Computed values

Compound  Space group  Case  expt.  Functional  Result
CsNa2Br3  Immm  -  -  HSE06  calculated VBM–CBM gap 5.25 eV
CeHSe  P6_3/mmc  -  -  PBE  ΔHf -1.36 eV/atom
Pb3Pa2O8  I4/mmm  gap: HSE06, wavelength: 589, thickness: 500  -  PBE with spin-orbit coupling, by independent particles and with the shift to HSE06's gap, at long wavelengths  static refractive index (independent-particle approximation with spin-orbit coupling) 2.47; static birefringence Δn (IPA, with SOC) 0.054
Cs2BeMn2Te4  P42/nnm  -  -  r²SCAN+rVV10  net magnetic moment μ 0.00 Bohr magnetons per atom
AgCoF6  P-1  -  -  r²SCAN+U  calculated VBM–CBM gap 0.90 eV
KCaBi  P4/nmm  -  -  HSEsol  atomic volume 39.8 Å³/atom
cubic Na3PSe4  I-43m  -  -  PBE  atomic volume 25.2 Å³/atom
Ga4SnTe4Se  R3m  -  -  r²SCAN+rVV10  net magnetic moment μ 0.00 Bohr magnetons per atom
VMoO5  P4/n  -  -  r²SCAN+U+rVV10  theoretical density 4.28 g/cm3; energy relative to the most stable decomposition products 55 meV/atom
CaCu2F7  C2/c  -  -  r2SCAN  ΔHf -2.47 eV/atom
KBF4  P4/n  -  KBF4 (Pnma): volume = 13.90 Å³/atom (diffraction)  r2SCAN  atomic volume 13.0 Å³/atom
CsAuSe  Cmcm  -  -  PBE  ΔHf -0.79 eV/atom